First-principles data

demicheleite-(Br) (BiSBr) [Pnma]
functional: r2SCAN
electron band mass: 0.50 m_e

AgNaI2 [Pmn2_1]
functional: r2SCAN
max. k_t²: 10.5 %
highest longitudinal piezoelectric stress constant: 0.33 C/m2

Cu4PdNb [F-43m]
functional: PBE
total magnetic moment per atom: 0.00 μ_B/atom

SrRa2I6 [Immm]
functional: r2SCAN
formation enthalpy: -2.00 eV atom⁻¹

TaNb2Te2 [I4/mmm]
functional: r²SCAN+rVV10, from the Fermi surface
direction-averaged plasma frequency: 4.11 eV

WO2I2 [Imm2]
functional: r²SCAN+D4
total magnetic moment per atom: 0.00 μ_B/atom

Be2Ni6H3 [P4/mmm]
functional: r2SCAN
computed energy gap: 0.00 eV

Sr(SCN)2 [Pnnm]
functional: PBEsol
formation enthalpy: -0.40 eV atom⁻¹

Li9Cu5Si5 [R3m]
functional: r2SCAN
chroma C*: 6
L* colour parameter: 63
redness (a*): 6
b* component in CIE L*a*b* color space: 1
lowest plasma energy ħω_p over all polarisations: 4.80 eV
solar absorptance of a flat surface: 39 %

ReZr [Pm-3m]
functional: r²SCAN+rVV10
spectral width of the hyperbolic region: 0.00 eV
chroma C*: 6
L* colour parameter: 70
redness (a*): -3
b* component in CIE L*a*b* color space: -5
lowest plasma energy ħω_p over all polarisations: 7.86 eV

γ-LiBO2
functional: a fit to the RPA's screening (on r²SCAN's bands)
screening parameter: 1.54 Å⁻¹

MnGa2Se4 [I-4]
functional: r²SCAN+rVV10
max. atomic moment: 4.27 μ_B
saturation magnetisation μ_0M_s: 0.00 T
energy change from FM to the most stable non-FM ordering: -9 meV per magnetic atom
measured: ordered moment 4.8 μB (for Mn, neutron powder diffraction at 4.2 and 3 K)